Calculated properties

[PBEsol] MoVGe4 [P21/m], uniaxial strain ε = -1% along [100]: volume per atom = 15.2 A^3/atom
[SevenNet-l3i5 (machine-learned potential)] Zn6GaAl3O12 [Cm], +1% biaxial strain in the (001) plane: volume per atom = 11.2 A^3/atom
[PBE] Cs [Im-3m], (111) biaxial strain, ε = -3%: volume per atom = 113.0 A^3/atom; vs lab value: unstrained Cs (Im-3m): volume 110.45 Å³/atom (5 K, diffraction)
[PBE] cubic GaV4S8: volume per atom = 17.7 A^3/atom; vs lab value: volume 17.34 Å³/atom (diffraction)